First-principles data

## LiSr2NiN2 (Pmmm)
HSE06 results
atomic volume: 17.3 Å³ per atom

## LiPtAs (F-43m)
r2SCAN results
atomic volume: 16.6 Å³ per atom

## WAl5 (R-3c)
r2SCAN results
atomic volume: 15.1 Å³ per atom

## NaBa3SiSb (Pmn21)
r2SCAN+rVV10 results
atomic volume: 36.6 Å³ per atom

## V2HO (R-3m), no spin
r2SCAN results
atomic volume: 8.0 Å³ per atom

## TiIr (P4/mmm)
r2SCAN results
atomic volume: 14.9 Å³ per atom
expt.: volume 14.74 Å³/atom (diffraction)

## InGa2AlSe4 (P3m1)
rev-vdW-DF2 results
atomic volume: 26.2 Å³ per atom

## KHf4CN4 (R-3m)
r2SCAN results
atomic volume: 13.1 Å³ per atom

## KLaSiSe4 (P21)
r2SCAN+rVV10 results
atomic volume: 28.7 Å³ per atom

## TeO2 (Pna21)
r2SCAN+rVV10 results
atomic volume: 14.8 Å³ per atom
expt.: TeO2 (P41212): volume 14.66 Å³/atom (diffraction)

## Li3AgCr2O8 (P-1)
r2SCAN results
atomic volume: 11.9 Å³ per atom

## RbNaSb2S4 (P2/c)
r2SCAN+rVV10 results
atomic volume: 27.4 Å³ per atom

## Pd5InP (P4/mmm)
PBEsol results
atomic volume: 15.2 Å³ per atom

## SrCaPd10H (Cmmm)
r2SCAN+rVV10 results
atomic volume: 16.9 Å³ per atom

## B2 iron rhodium
r2SCAN results
atomic volume: 13.4 Å³ per atom
expt.: volume 13.41 Å³/atom (diffraction)

## TaSbO4 (Cc)
PBEsol results
atomic volume: 13.5 Å³ per atom
expt.: TaSbO4 (Pnna): volume 13.37 Å³/atom (diffraction)

## Sc2Co3Si (R-3m)
PBE results
atomic volume: 13.6 Å³ per atom
expt.: Sc2Co3Si (P63/mmc): volume 13.96 Å³/atom (diffraction)

## ScMgIrPt (F-43m)
r2SCAN results
atomic volume: 16.0 Å³ per atom

## PbBiScSe4 (P2/m)
r2SCAN+rVV10 results
atomic volume: 29.1 Å³ per atom

## ZrReRuAl (F-43m)
r2SCAN+rVV10 results
atomic volume: 15.6 Å³ per atom

## zinc-blende BeSe (F-43m)
r2SCAN+rVV10 results
atomic volume: 17.2 Å³ per atom

## YbPt2 (Fd-3m)
r2SCAN+D4 results
atomic volume: 18.2 Å³ per atom
expt.: volume 17.90 Å³/atom (diffraction)

## Ba3SrSn3Si (Amm2)
r2SCAN results
atomic volume: 36.8 Å³ per atom

## LaIrI (P-3m1)
PBE results
atomic volume: 35.0 Å³ per atom

## PrPdIn (P-62m)
r2SCAN+rVV10 results
atomic volume: 23.2 Å³ per atom

## Na5LuW4O16 (C2/m)
r2SCAN results
atomic volume: 14.5 Å³ per atom
expt.: Na5LuW4O16 (I41/a): volume 14.06 Å³/atom (diffraction)

## ScZr2S4 (Cmmm)
r2SCAN results
atomic volume: 19.8 Å³ per atom

## AgBiSnS3 (Pmc21)
r2SCAN results
atomic volume: 27.3 Å³ per atom

## CaMg2Ga2 (I4/mmm)
r2SCAN results
atomic volume: 22.5 Å³ per atom

## CsLi(N3)2 (I-42d)
r2SCAN results
atomic volume: 18.9 Å³ per atom

## BaPbSc2O5 (P4mm)
r2SCAN results
atomic volume: 15.1 Å³ per atom

## Na2Zr(O2)3 (P-62m)
r2SCAN results
atomic volume: 13.9 Å³ per atom